PBEsol predicts that CoPtPd2 (space group Pmm2) has a volume of 13.8 Å³ per atom.
MACE-MPA-0 (machine-learned potential) gives B2 LaBi a volume of 33.8 Å³ per atom.
r2SCAN predicts that antiperovskite Sc3InN (biaxial ε∥ = +1.2%, (111) plane) has a volume of 18.1 Å³ per atom. Measurements on unstrained Sc3InN (Pm-3m) find a volume of 17.60 Å³/atom (diffraction).
PBEsol predicts that Fe3O4 (space group Cmcm) (at 15 GPa) (remark: not the ground state; doubtful) has a volume of 8.3 Å³ per atom. In experiments on Fe3O4 (Fd-3m) at ambient pressure, the volume is 10.56 Å³/atom (diffraction).
PBEsol predicts that SrPbHf2O6 (space group Imm2) (-1.5% biaxial strain in the (100) plane) has a volume of 13.3 Å³ per atom.
r²SCAN-L predicts that orthorhombic CuAg (space group Pmma, No. 51) has a volume of 14.8 Å³ per atom.
r²SCAN+rVV10 predicts that orthorhombic Mn2Co3PtNi2 (space group Pmm2, No. 25) has a volume of 12.0 Å³ per atom.
LDA gives In2CoNiSn2 (space group R3m) (+1.6% biaxial strain in the (11-20) plane) a volume of 18.9 Å³ per atom.
r2SCAN gives triclinic Li2HgSiSSe3 (space group P1, No. 1) (P1-ordered, unlike-pair fraction 67%) a volume of 23.5 Å³ per atom.
r2SCAN predicts that wurtzite InN (biaxial ε∥ = +2.25%, (0001) plane) has a volume of 16.1 Å³ per atom. Measurements on unstrained InN (P63mc) find a volume of 15.39 Å³/atom (diffraction).
PET-MAD-S 1.6 (machine-learned potential) gives diamond (C) a volume of 5.6 Å³ per atom. Experiment gives it a volume of 5.67 Å³/atom (323 K, diffraction).
PBEsol gives hexagonal GdCu2Al3 (space group P6/mmm, No. 191) a volume of 16.4 Å³ per atom.
HSE06+D3 gives C5H8Te3 (space group C2/c) (at 4 GPa) a volume of 12.0 Å³ per atom.
r2SCAN gives tetragonal CdSn2Se3 (space group I4/mmm, No. 139) a volume of 26.1 Å³ per atom.
PBEsol predicts that monoclinic Sr2Ir2Al7Cd (space group P2/m, No. 10) has a volume of 20.1 Å³ per atom.
EAM (force field) gives hexagonal Ti3Pd13 (space group P-6m2, No. 187) a volume of 15.5 Å³ per atom.